First-principles data

## MgZnSn2O6 (space group Pm)
vdW-DF results
theoretical minimum vertical band gap: 0.577 eV

## Sb2GeO5 (space group Cmc21), +1.5% shear strain between [100] and [001]
HSE06@PBE results
theoretical minimum vertical band gap: 3.476 eV

## lead titanium tin oxide (Pb2TiSnO6) (space group P4mm)
HSEsol results
theoretical minimum vertical band gap: 3.407 eV

## silicon dioxide (space group I4/mmm), -2% uniaxial strain along [100]
HSE06@PBE results
theoretical minimum vertical band gap: 7.196 eV
experiment: unstrained SiO2 (P42/mnm): optical gap = 8.75 eV (single crystal, 290 K, optical absorption threshold)

## 2H-tungsten telluride
r²SCAN+rVV10 results
theoretical minimum vertical band gap: 1.109 eV

## cesium monoxide (space group R-3m), +1.5% shear strain between [0001] and [1-100]
PBE+D3 results
remark: doubtful: it relaxed to a cell whose proportions differ from the given one's by over 8%
theoretical minimum vertical band gap: 1.661 eV
experiment: unstrained Cs2O (R-3m): smallest direct gap = 2.2 eV (powder, 4.2 K, optical absorption)

## Pb2Sn2S3Se (space group R3m), +5.4% shear strain between [0001] and [1-100]
WC results
theoretical minimum vertical band gap: 0.548 eV

## InS, sheet
HSE06@PBE results
theoretical minimum vertical band gap: 2.496 eV

## iridium triphosphide (space group Im-3), on the lattice of IrAs3
HSEsol results
theoretical minimum vertical band gap: 0.950 eV

## barium lead hafnium oxide (BaPbHf2O6) (space group P4/mmm)
GGA-PBEsol results
theoretical minimum vertical band gap: 3.572 eV

## ordered Mg0.25Cd0.25Zn0.5O (space group Pm)
PBE0@PBE results
theoretical minimum vertical band gap: 3.131 eV

## MgHgS2 (space group P-4m2), on the lattice of CdHgS2
GGA-PBE results
theoretical minimum vertical band gap: 0.929 eV